compound; space group; case; method; remark; result; expt.
SnV; R-3m; -; GGA-PBEsol; -; "density of states N(E) averaged over approximately E_F ± 0.2 eV 1.280 states/eV per atom; average Fermi velocity 2.820 10⁵ m/s; direction-averaged ω_p 4.282 eV; intraband plasma frequency ω_p (E ∥ ab) 3.966 eV; ω_p ∥ c 4.853 eV; ρ × λ (directional average) 9.179 10⁻¹⁶ Ω m²"; -
titanium aluminide (TiAl); Fd-3m; -; HSE12; -; "density of states N(E) averaged over approximately E_F ± 0.2 eV 0.487 states/eV per atom; DOS spin polarization near E_F -44.80 %; max. atomic spin moment m_s 1.567 Bohr magnetons"; -
CaCuF₆; R-3; -; HSE06 hybrid DFT; doubtful: the average over energy may be far from the value at the Fermi level itself, and can even change the other way; density of states N(E) averaged over approximately E_F ± 0.2 eV 0.615 states/eV per atom; -
Bi₄CdGe₂Zn; I-4; (001) in-plane biaxial strain of -4.5%; GGA-PBEsol; -; "density of states N(E) averaged over approximately E_F ± 0.2 eV 0.145 states/eV per atom; E_strain 20.34 meV atom⁻¹; average in-plane stress (tensile positive) -2.302 GPa"; -
CuIrSc; Cmcm; -; HSE06 hybrid DFT; -; "density of states N(E) averaged over approximately E_F ± 0.2 eV 0.377 states/eV per atom; Hill shear modulus 50.91 GPa; VRH Young's modulus 137.3 GPa; Hill-averaged Poisson ratio 0.349; longitudinal sound velocity v_l (polycrystalline) 4.597 km s⁻¹; v_t (polycrystal) 2.216 km s⁻¹"; -
CGaNbZr; P6₃mc; -; DFT-LDA; -; density of states N(E) averaged over approximately E_F ± 0.2 eV 0.288 states/eV per atom; -
CrO₂Sn; P6₃/mmc; (11-20) in-plane biaxial strain of -0.75%; HSE06 hybrid DFT; -; "density of states N(E) averaged over approximately E_F ± 0.2 eV 0.082 states/eV per atom; DOS spin polarization near E_F 1.90 %; max. atomic spin moment m_s 2.652 Bohr magnetons; E_strain 0.850 meV atom⁻¹; average in-plane stress (tensile positive) -1.892 GPa"; -
Al₂AsGa₂N₃; P3m1; at a pressure of 10 GPa; MN15-L; -; density of states N(E) averaged over approximately E_F ± 0.2 eV 0.137 states/eV per atom; -
AlAsHf₄N₂; P-6m2; -; AM05; -; density of states N(E) averaged over approximately E_F ± 0.2 eV 0.328 states/eV per atom; -
CPb₂Si₅; Cmm2; -; LAK; -; density of states N(E) averaged over approximately E_F ± 0.2 eV 0.277 states/eV per atom; -
Fe₇Ga; I4/mmm; (110) in-plane biaxial strain of +3%; OFR2; -; "density of states N(E) averaged over approximately E_F ± 0.2 eV 0.547 states/eV per atom; DOS spin polarization near E_F -31.27 %; max. atomic spin moment m_s 2.530 Bohr magnetons"; -
CHfNV; P-6m2; -; BLYP; doubtful: the average over energy may be far from the value at the Fermi level itself, and can even change the other way; density of states N(E) averaged over approximately E_F ± 0.2 eV 0.180 states/eV per atom; -
CNSi₂Zr₄; P-3m1; -; r2SCAN meta-GGA; -; density of states N(E) averaged over approximately E_F ± 0.2 eV 0.363 states/eV per atom; -
Sc2IrCo; Fm-3m; -; LAK; -; "density of states N(E) averaged over approximately E_F ± 0.2 eV 0.287 states/eV per atom; average Fermi velocity 4.535 10⁵ m/s; DOS spin polarization near E_F 9.44 %; max. atomic spin moment m_s 1.460 Bohr magnetons"; -
N₂Zr₃; R-3m; -; r2SCAN+SOC; -; density of states N(E) averaged over approximately E_F ± 0.2 eV 0.427 states/eV per atom; -
C₂SiTi₄Zn; P-6m2; -; r2SCAN meta-GGA; -; density of states N(E) averaged over approximately E_F ± 0.2 eV 0.433 states/eV per atom; -
V6Sn2O; P-3m1; on the lattice of Ti6Sn2O; r2SCAN+rVV10; -; density of states N(E) averaged over approximately E_F ± 0.2 eV 0.745 states/eV per atom; -
Ga₄NP₂Sb; P3m1; -; r2SCAN+rVV10; -; density of states N(E) averaged over approximately E_F ± 0.2 eV 0.096 states/eV per atom; -
Pb4CGe3; Amm2; -; r2SCAN meta-GGA; doubtful; density of states N(E) averaged over approximately E_F ± 0.2 eV 0.294 states/eV per atom; -
RuV₅; Cmmm; (100) in-plane biaxial strain of +1.5%; HSE06 hybrid DFT; -; "density of states N(E) averaged over approximately E_F ± 0.2 eV 0.719 states/eV per atom; E_strain 3.751 meV atom⁻¹; average in-plane stress (tensile positive) 2.467 GPa"; -
Al₃Co; Cmcm; -; rMS-RPBEl; -; density of states N(E) averaged over approximately E_F ± 0.2 eV 0.445 states/eV per atom; -
GeZn₃Zr₂; Pmm2; -; LDA (VWN); -; density of states N(E) averaged over approximately E_F ± 0.2 eV 0.449 states/eV per atom; -
CaGa₂Pd₄Y; P-6m2; -; GGA-PBEsol; -; "density of states N(E) averaged over approximately E_F ± 0.2 eV 0.501 states/eV per atom; Hill shear modulus 34.54 GPa; VRH Young's modulus 91.77 GPa; second-order elastic constant C11 162.3 GPa; second-order elastic constant C12 94.97 GPa; second-order elastic constant C13 55.43 GPa"; -
Si₃Sn; P-6m2; -; r2SCAN meta-GGA; -; density of states N(E) averaged over approximately E_F ± 0.2 eV 0.095 states/eV per atom; -
AgHf₂; I4/mmm; -; DFT-LDA; -; "density of states N(E) averaged over approximately E_F ± 0.2 eV 0.441 states/eV per atom; average Fermi velocity 4.564 10⁵ m/s"; -
L10 iron platinum; P4/mmm; +3% uniaxial deformation along [100], cell otherwise fixed; GGA-PBEsol; -; "density of states N(E) averaged over approximately E_F ± 0.2 eV 0.680 states/eV per atom; average Fermi velocity 4.905 10⁵ m/s; DOS spin polarization near E_F -41.36 %; max. atomic spin moment m_s 2.965 Bohr magnetons; E_strain 15.00 meV atom⁻¹; applied uniaxial stress (σ > 0 for tension) 10.74 GPa"; FePt (P4/mmm): ordered moment = 2.8 μB (for Fe, by neutron diffraction, on a bulk sample)
CsCl-type InRh; Pm-3m; (110) in-plane biaxial strain of +1.6%; WC; -; "density of states N(E) averaged over approximately E_F ± 0.2 eV 0.588 states/eV per atom; average Fermi velocity 4.097 10⁵ m/s"; -
AlCuRu; P4/nmm; -; SCAN; -; density of states N(E) averaged over approximately E_F ± 0.2 eV 0.688 states/eV per atom; -
LiNi; R-3m; in the unit cell of MgNi; HSE06 hybrid DFT; -; "density of states N(E) averaged over approximately E_F ± 0.2 eV 0.286 states/eV per atom; DOS spin polarization near E_F -25.56 %; max. atomic spin moment m_s 0.830 Bohr magnetons"; -
AgSn₂; R-3m; -; MS2; -; "density of states N(E) averaged over approximately E_F ± 0.2 eV 0.402 states/eV per atom; average Fermi velocity 10.42 10⁵ m/s"; -
Cu₇Rh; P4/mmm; -; DFT-LDA; -; density of states N(E) averaged over approximately E_F ± 0.2 eV 0.426 states/eV per atom; -
N₄TiV₂W; P3m1; in the unit cell of TiTa₂WN₄; r2SCAN meta-GGA; -; density of states N(E) averaged over approximately E_F ± 0.2 eV 0.290 states/eV per atom; -